Simulation summary

| formula | space group | expt. | functional | remark | result |
|---|---|---|---|---|---|
| LiMnCrO4 | Pmc21 | - | r2SCAN+U | - | largest atomic moment 2.66 μB; magnetisation 0.00 T; lead of parallel spins over the best other order -9 meV per magnetic atom |
| Co₂Sn₂Th | P4/nmm | - | r2SCAN meta-GGA | - | largest atomic moment 1.35 μB; magnetisation 0.00 T; size of the spin polarisation at Fermi level 0.0 % |
| Br₆Co₂Cr | Pnnm | - | r2SCAN+U+rVV10 | - | largest atomic moment 3.54 μB; magnetisation 0.00 T; lead of parallel spins over the best other order -38 meV per magnetic atom |
| CoMn₃Te₄ | I4̄2m | - | r2SCAN+rVV10 | - | largest atomic moment 4.22 μB; magnetisation 0.10 T |
| Al₄CeIrSi₂ | P4/mmm | ordered moment 1.41 μB (for Ce, at 3.2 K, by neutron diffraction, on a powder) | r2SCAN meta-GGA | - | largest atomic moment 0.94 μB; magnetisation 0.00 T; size of the spin polarisation at Fermi level 0.0 %; lead of parallel spins over the best other order -1 meV per magnetic atom |
| MnSb₂Ti₅ | I4/mcm | - | r2SCAN meta-GGA | - | largest atomic moment 2.62 μB; magnetisation 0.11 T; size of the spin polarisation at Fermi level 23 % |
| Tl3CuMn2S4 | Cm | - | r2SCAN meta-GGA | - | largest atomic moment 3.96 μB; magnetisation 0.00 T; lead of parallel spins over the best other order -155 meV per magnetic atom |
| Fe₄HfTa | F4̄3m | - | r2SCAN meta-GGA | - | largest atomic moment 2.39 μB; magnetisation 1.04 T; size of the spin polarisation at Fermi level 2 %; lead of parallel spins over the best other order 87 meV per magnetic atom |
| CaF₈LiW | I4̄ | - | r2SCAN+U | the magnetic order is undecided | largest atomic moment 0.50 μB; magnetisation 0.09 T; lead of parallel spins over the best other order 0.0 meV per magnetic atom |
| BeGaMnNi | F4̄3m | - | r2SCAN meta-GGA | - | largest atomic moment 3.57 μB; magnetisation 1.01 T; size of the spin polarisation at Fermi level 24 %; lead of parallel spins over the best other order 97 meV per magnetic atom |
| Rb2NiPdF6 | I4/mmm | - | r2SCAN+U | - | largest atomic moment 1.70 μB; magnetisation 0.00 T; lead of parallel spins over the best other order -15.2 meV per magnetic atom |
| cubic double perovskite Ba₂CaO₆Os | - | - | r2SCAN meta-GGA | - | largest atomic moment 0.89 μB; magnetisation 0.16 T; size of the spin polarisation at Fermi level 100 %; lead of parallel spins over the best other order 4 meV per magnetic atom |